Simulation summary

TASK run on graphite (carbon) (No. 194), Si substitutional (site 1 of 2), 1 in 36 (remark: doubtful: the k-points may have missed a band edge, or a crossing of bands) finished: computed widest gap near the Fermi level = 0.273 eV, computed gap between filled and empty levels = 0.273 eV [experiment: undoped C (graphite, P63/mmc): band gap 0.0 eV (0 K)]
SevenNet-0 (machine-learned potential) run on C54-titanium disilicide finished: volume = 14.2 Å³/atom [experiment: volume 14.14 Å³/atom (diffraction)]
DFT (PBEsol) run on β-molybdenum disilicide (No. 180), (0001) facet, 10.9 Å film finished: mean distance to the nearest neighbour = 2.494 Å, distance between the film's outermost nuclei = 8.829 Å, shortest distance between two atoms = 2.438 Å
DFT (PBEsol) run on PbSn4Se5 (No. 139), (1 0 0) facet, 4.2 Å film finished: ionization potential = 4.75 eV
DFT-LDA run on TaMoSe2Te2 (No. 156), under +1.2% of biaxial strain in the (0001) plane finished: density of states within about 0.4 eV of the Fermi level = 0.416 states/eV per atom
r2SCAN meta-GGA run on Zr3Se2S4, sheet finished: electron affinity = 5.19 eV
HSE06@PBE run on NaNO2 (Imm2), (010) surface, 11.0 Å film finished: electron affinity = 3.60 eV
DFT (PBE) run on Cu3Al4 (No. 12), (1 0 0) facet, 4.4 Å film finished: mean distance to the nearest neighbour = 2.584 Å, distance between the film's outermost nuclei = 3.503 Å, shortest distance between two atoms = 2.572 Å
revPBE run on ordered GaP0.4As0.6 (No. 8), (0 1 0) facet, 3.9 Å film finished: computed smallest direct gap = 1.917 eV [experiment: bulk GaP0.4As0.6 (alloy, F-43m): band gap 1.91 eV (300 K)]
HSE06 hybrid DFT run on GeSb2Se2Te2 (No. 160), sheet, 1 layer (remark: doubtful: the step to a band edge, which was taken from another method's bands, may not hold here) finished: ionization potential = 5.26 eV
DFT-LDA run on bcc iron, (1 1 1) facet, 8.2 Å film finished: density of states within about 0.2 eV of the Fermi level = 1.181 states/eV per atom, spin polarisation near the Fermi level = 7.76 %, largest spin moment on one atom = 2.924 μB
DFT (PBE) run on ordered Sn0.125Si0.375Ge0.5 (No. 38), substitutional Bi impurity at the Ge site (next to 2 Si and 2 Sn), 1 in 16 (remark: doubtful) finished: substitution energy = 1.33 eV
DFT (PBE) run on rock-salt SnSe (Fm-3m), (001) surface, 14.9 Å film (remark: doubtful: it includes the strain energy of another functional's geometry) finished: surface energy = 0.15 J/m2
PBE+SOC run on MgSn, (100) film, about 11 Å thick (on the ordered crystal's own axes) finished: work function = 3.53 eV
DFT (PBE) run on ScAu2, (001) film, about 13 Å thick, with Ag for the outermost Au finished: work function = 4.30 eV
DFT (PBEsol) run on W6Mo (No. 12) finished: lowest optical phonon at the zone centre (negative if imaginary) = 100.8 cm⁻¹
revTPSS run on Nb3CN2 (No. 187), substitutional W impurity at the Nb site (next to 3 C and 3 N), 1 in 12 (remark: doubtful: it includes the strain energy of another functional's geometry) finished: substitution energy = 0.61 eV
DFT-LDA run on rutile vanadium dioxide, (1 0 0) facet, 9.1 Å film finished: surface energy = 1.18 J/m2
DFT (PBE) run on Ti2Pt2AlAs (Pmn21) (remark: doubtful: the average over energy may be far from the value at the Fermi level itself, and can even change the other way) finished: density of states within about 0.4 eV of the Fermi level = 0.561 states/eV per atom
SevenNet-0 (machine-learned potential) run on TaNb5N6 (No. 25), substitutional O impurity at the N site (site 4 of 4), 1 in 12 finished: substitution energy = -0.77 eV
DFT (PBEsol) run on YGaN2 (P-4m2), neutral Y vacancy, 32-atom cell finished: mean outward shift of the defect site's first shell of neighbours = 0.154 Å, largest shift of a host atom = 0.328 Å
DFT (PBEsol) run on fluorite-type cobalt disilicide (No. 225), (1 1 0) facet, 7.5 Å film finished: density of states within about 0.2 eV of the Fermi level = 0.636 states/eV per atom
GFN1-xTB (tight binding) run on TiMo2ReS8 (Pmm2), N substituting for S (next to 2 Mo and 1 Ti), 1 in 16 finished: density of states within about 0.4 eV of the Fermi level = 0.558 states/eV per atom
PET-OMat-S+D3(BJ) (machine-learned potential) run on rhombohedral Bi2Te3 (R-3m) finished: formation energy = -0.22 eV/atom [experiment: formation enthalpy -77.4 kJ/mol, or -0.16 eV/atom (298 K)]